Formula & Space group & Case & Functional & Remark & Result & expt. \\
\hline
triclinic Ge11Si & P1 & neutral Ge monovacancy (site 5 of 11), periodic cell with 24 atoms & GGA-PBE & - & average outward movement of the atoms coordinating the defect site -0.115 Å; largest displacement of a host atom 0.425 Å & - \\
monoclinic HfZrTiSe6 & Cm & freestanding sheet, 1 layer thick & PBE+D3(BJ) & doubtful & density of states N(E) averaged over approximately EF ± 0.2 eV 0.137 states/eV per atom & - \\
orthorhombic WSiGe & Cmmm & Ga on the Si site, substituted fraction x = 1/12 & PET-OMat-S (machine-learned potential) & - & ΔE_sub 0.4 eV & - \\
CdI2-type platinum diselenide & - & freestanding sheet, 5 monolayers & GGA-PBE & doubtful & E_vac − EF 4.7 eV & - \\
cubic Ni2MnIn (110) surface & Fm-3m & film thickness 4.2 Å & GGA-PBEsol & - & nearest-neighbor distance averaged over all atoms 2.470 Å; height difference between the highest and lowest nuclei in the film 2.757 Å; shortest nearest-neighbor distance 2.415 Å & - \\
rhombohedral NiFe & R-3m & - & GGA-PBEsol & - & magnetic moment 1.6 μ_B/atom & NiFe (alloy, Fm-3m): saturation moment per atom 1.64 μB (magnetic induction) \\
tetragonal LaRhGe3 (100) surface & I4mm & film thickness 4.4 Å & DFT-LDA & - & density of states N(E) averaged over approximately EF ± 0.2 eV 0.698 states/eV per atom & - \\
gamma-cuprous bromide (110) surface & - & film thickness 8.1 Å & GGA-PBE & - & E_vac − E_CBM 3.5 eV & - \\
orthorhombic SiGe & Imm2 & - & HSE & - & calculated width of the largest electronic gap close to EF 0.525 eV; calculated HOMO-LUMO energy gap ΔEHL 0.525 eV & Si0.5Ge0.5 (alloy, amorphous): optical gap 1.43 eV (film, hydrogenated a-Si,Ge:H, about 50 at.% Ge, magnetron sputtered, Tauc plot) \\
Cu2O & Pn-3m & (111) surface, 9.8 Å film & GGA-PBEsol & - & E_vac − E_CBM 4.3 eV & Cu2O (Pn-3m): electron affinity 3.1 eV (approximate value) \\
orthorhombic MgGeP2 (magnesium germanium phosphide) & Pna21 & (010) surface, film thickness 4.1 Å & GGA-PBE & - & E_vac − E_CBM 4.1 eV & - \\
KBr & Pm-3m & Se substituting for Br, 1 in 16 & MACE-MPA-0+D3(BJ) (machine-learned potential) & - & ΔE_sub 2.8 eV & - \\
HfTiO4 (hafnium titanate) & - & (100)-oriented film, ~12 Å thick, indexed on the ordered crystal's axes & GGA-PBE & - & calculated lowest direct bandgap 3.537 eV & - \\
lithium niobite (LiNbO2) & - & neutral Nb monovacancy, vs. pure elements, 32 atoms/cell & r²SCAN & - & formation energy E_f 3.9 eV & - \\
cubic RbF (rubidium fluoride) & Fm-3m & (001) surface, film thickness 5.5 Å & LAK & - & E_vac − E_CBM 0.4 eV & - \\
orthorhombic Pd2GaSb (100) surface & Pmn21 & film thickness 3.7 Å & revPBE & - & calculated band gap 0.0 eV & - \\